{"compound": "Mg5 Si3", "space_group": "I4/mcm", "method": "r2SCAN", "real permittivity ε′ at 633 nm": 9.2, "imaginary permittivity ε″ at 633 nm": 30}
{"compound": "La5 Y7", "space_group": "C2/m", "method": "r2SCAN", "La 5d partial density of states at the Fermi level per eV per La atom": 0.88, "La 4f partial density of states at the Fermi level per eV per La atom": 0.12, "Y 4d partial density of states at the Fermi level per eV per Y atom": 0.96}
{"compound": "F6 In1 Mn1 V1", "space_group": "C2", "method": "r2SCAN+U", "hole mass mh at 9 degrees from [10−1] [m₀]": 2.7, "hole mass along the b-axis [m₀]": 4.1, "hole mass mh at 12 degrees from [101] [m₀]": 25}
{"compound": "iron monogermanide", "space_group": "I4/mmm", "method": "r2SCAN", "cell volume per atom [Å^3/atom]": 14.6, "experimental value": "FeGe (P213): volume 12.89 Å³/atom (diffraction)"}
{"compound": "Zr2ZnGa2", "space_group": "Fdd2", "method": "r2SCAN", "unscreened Drude ħω_p [eV]": 3.49, "smallest principal value of unscreened ħω_p [eV]": 2.89, "lowest plasmon excitation energy [eV]": 15.78, "solar-weighted absorptance of an optically thick sample [%]": 47, "visible transmittance T_vis at a film thickness of 10 nm [%]": 28, "width of the photon-energy range with hyperbolic dispersion [eV]": 0.00}
{"compound": "ZrRu3Ga2", "space_group": "P-3m1", "method": "r2SCAN", "interband ε2 averaged over 800–2500 nm": 23}
{"compound": "Ge2 Y3", "space_group": "P4/mbm", "method": "r2SCAN", "g(EF) [per eV per atom]": 0.55}
{"compound": "Ta8Pd", "space_group": "I4/mmm", "method": "r2SCAN", "cell volume per atom [Å^3/atom]": 17.6}